Calculated properties

According to HSE, Li2InGaO4 in I-4 (at 12 GPa) has a lattice constant a of 4.321 Å, a lattice constant c of 9.049 Å, a density of 5.158 g/cm³, a mean distance to the nearest neighbour of 1.866 Å, a shortest distance from O to its first shell of neighbours of 1.829 Å and a longest distance from O to its first shell of neighbours of 2.017 Å.
At the r²SCAN level, ScHfNO2 in I212121 shows an electron effective mass of 0.66 electron masses.
At the r²SCAN+rVV10 level, ZrTi3Te8 in R-3m (remark: doubtful: it includes the strain energy of another functional's geometry) shows a formation energy of -0.87 eV per atom.
According to SCAN+rVV10, Sc3ZnAl2 in P4/mmm (biaxially strained by +1.5% in the (110) plane) has a volume of 19.2 Å³ per atom.
At the DFT-LDA level, Zn2OCl2 in P-3m1 shows a volume of 15.1 Å³ per atom.
At the SCAN level, Co2In3 in P-3m1 shows a density of states within about 0.2 eV of the Fermi level of 0.565 states/eV per atom, a spin polarisation near the Fermi level of -55.91 % and a largest spin moment on one atom of 1.278 μB.
According to rVV10, CaAs2 in C2/m has a density of states within about 0.2 eV of the Fermi level of 0.270 states/eV per atom.
At the GGA-PBEsol level, Mg2CdTeSe2 in Cc shows a bulk modulus of 45 GPa.
According to GGA-PBEsol, Sr2Pb in Fm-3m has a volume of 42.4 Å³ per atom. In experiments on Sr2Pb (Pnma), the volume is 38.47 Å³/atom (diffraction).
At the r²SCAN+D3(BJ) level, Ge3SeS5 in P3m1 (remark: without LO-TO splitting) shows a highest zone-center phonon of 408 cm⁻¹.
At the r²SCAN level, MgTi in Cmme shows a formation energy of 0.02 eV per atom.
According to r²SCAN, InGa2P3 in I-4m2 (pressurized to 8 GPa) has a volume of 20.2 Å³ per atom.
According to r²SCAN, Mn2Mo in Fmmm (remark: doubtful) has a lattice constant a of 4.497 Å, a lattice constant b of 4.498 Å, a lattice constant c of 8.597 Å, a density of 7.862 g/cm³, a mean distance to the nearest neighbour of 2.634 Å and a mean distance from Mo to its 14 nearest neighbours of 2.832 Å.
According to GW (G0W0 from r²SCAN), BaSnTe2 in R-3m (in the SrSnTe2 lattice) has a theoretical band gap of 1.63 eV.
According to r²SCAN, BaCa3Te4 in P4/mmm has a volume of 35.8 Å³ per atom.
According to GGA-PBEsol, Al2AsSb in R3m has a transverse speed of sound in a polycrystal of 2.867 km/s and an elastic Debye temperature of 320.9 K.